Calculated properties

GeCO4 (space group C2); GGA-PBE; electron effective mass 0.71 electron masses
PtZnO2 (platinum zinc oxide) (space group P4/nmm), -2.25% biaxial strain in the (001) plane; rev-vdW-DF2 (remark: doubtful); hole mass (harmonic mean over directions) 0.376 m_e; energy relative to the unstrained cell 21.13 meV/atom
ordered In0.25Ga0.25Sc0.5N (space group R3m), +1.5% biaxial strain in the (0001) plane; GGA-PBE; calculated smallest direct gap 1.171 eV
nickelous bromide, 2D sheet, on the lattice of NiCl2; LDA (remark: without LO-TO splitting); highest zone-center phonon 240 cm⁻¹
ZrSnS2Se2 (space group P3m1); LDA; calculated smallest direct gap 0.781 eV
potassium hexachlorotantalate(IV) (space group Fm-3m); PET-MAD-S 1.6 (machine-learned potential); volume 26.9 Å³ per atom; vs experiment: volume 27.72 Å³/atom (293 K, diffraction)
AsSbSeTe2, 2D sheet, on the lattice of ScSbSeTe2; HSEsol (remark: doubtful: the step to a band edge, which was taken from another method's bands, may not hold here); calculated band gap 0.91 eV
rutile-type osmium(IV) oxide; GGA-PBE; density of states within about 0.2 eV of the Fermi level 0.467 states/eV per atom
AlBN2 (space group Imm2); HSE; calculated band gap 3.62 eV
TaNb2CN2 (space group C2); PET-OMat-S (machine-learned potential); bulk modulus 307 GPa
Pb4SiIBr3 (space group P-43m), on the lattice of Ca4SiIBr3; LDA (remark: doubtful); density of states within about 0.2 eV of the Fermi level 0.384 states/eV per atom
TiCrO3 (titanium chromium oxide) (space group R3c); LDA (remark: doubtful: it includes the strain energy of another functional's geometry); formation energy -2.80 eV per atom
intermetallic Fe5Co4Pd (space group P4/mmm), -2% biaxial strain in the (001) plane; CHGNet 0.3.0 (machine-learned potential); volume 11.7 Å³ per atom
Ba2ZnTeO6 (space group Fm-3m), -1% biaxial strain in the (001) plane; GGA-PBEsol; density 6.987 g/cm³; mean distance to the nearest neighbour 2.143 Å; shortest distance from O to its first shell of neighbours 1.948 Å; longest distance from O to its first shell of neighbours 2.173 Å; strain normal to the (001) plane 1.276 %
LaBi2O4Cl (space group P4/mmm), +0.75% shear strain between [110] and [001]; PET-OMat-S (machine-learned potential); energy relative to the unstrained cell 0.018 meV/atom; shear stress 0.032 GPa
NaMgBO3 (space group C2/c), -0.5% uniaxial strain along [100]; GLLB-SC (remark: doubtful); hole mass (harmonic mean over directions) 1.849 m_e